We ran DFT-PBEsol on TaV3Nb2Ru2 (Fmmm) and found that its V/N is 15 Å^3/atom. We ran vdW-DF2 on orthorhombic bismuth trisulfide and found that its V/N is 29 Å^3/atom. As measured, it has a volume of 25.11 Å³/atom (diffraction). When BeHg3TeS3 (R3m) (-0.8% uniaxial strain along [1-100]) is calculated with mBEEF, the V/N is 25 Å^3/atom. We ran hybrid DFT (HSE06) on SrAu2GeS2Se2 (C2) (remark: doubtful: it relaxed to a cell whose proportions differ from the given one's by over 8%) and found that its V/N is 27 Å^3/atom. We ran DFT-PBEsol on Pd4Ni (I4/mmm) (+2% uniaxial strain along [110]) and found that its V/N is 14 Å^3/atom. We ran DFT-PBEsol on Be3MgTe4 (P-43m) and found that its V/N is 25 Å^3/atom. We ran EAM (force field) on W3Mo (Pmm2) and found that its V/N is 17 Å^3/atom. When Sn5GeSi3C (Cm) (-4.5% biaxial strain in the (001) plane) is calculated with hybrid DFT (HSE06), the V/N is 23 Å^3/atom. We ran PET-MAD-S 1.6+D3(BJ) (machine-learned potential) on RhBr3 (C2/m) and found that its V/N is 26 Å^3/atom. We ran DFT-PBEsol on SnSiO4 (Cmmm) (-1.5% biaxial strain in the (001) plane) and found that its V/N is 10 Å^3/atom. When BiGaF6 (R-3) (+0.5% biaxial strain in the (11-20) plane) is calculated with DFT-PBEsol, the V/N is 15 Å^3/atom. When PbGe3Se2Te2 (Cm) is calculated with hybrid DFT (HSE06), the V/N is 27 Å^3/atom. We ran r2SCAN+rVV10 on Ba3ZrSnPbO9 (P3m1) and found that its V/N is 15 Å^3/atom. When Ba2CrSbSO5 (I4mm) is calculated with DFT (r2SCAN), the V/N is 15 Å^3/atom. When Cd2Zn2Se3Te (C2) is calculated with DFT-PBEsol, the V/N is 26 Å^3/atom. We ran SG4 on La3SnN (Imm2) and found that its V/N is 27 Å^3/atom. When NiRe2O8 (P-3m1) (+1% biaxial strain in the (0001) plane) is calculated with rVV10, the V/N is 15 Å^3/atom. We ran hybrid DFT (HSE06) on AcLu3O6 (Cm) and found that its V/N is 14 Å^3/atom. We ran DFT (r2SCAN) on RaCd2P2 (P-3m1) and found that its V/N is 27 Å^3/atom. When Ge2SiC (P-4m2) (at 12 GPa) is calculated with DFT-PBEsol, the V/N is 15 Å^3/atom. We ran PET-OMAD-S+D3(BJ) (machine-learned potential) on Y2Se2Te (Immm) and found that its V/N is 29 Å^3/atom. We ran DFT (r2SCAN) on SrBe2As2 (I4/mmm) and found that its V/N is 19 Å^3/atom. We ran DFT (r2SCAN) on MgZnSeTe (R3m) (-1.6% biaxial strain in the (0001) plane) and found that its V/N is 27 Å^3/atom. We ran PET-MAD-S 1.6 (machine-learned potential) on Cu2In2STe3 (C2) and found that its V/N is 28 Å^3/atom.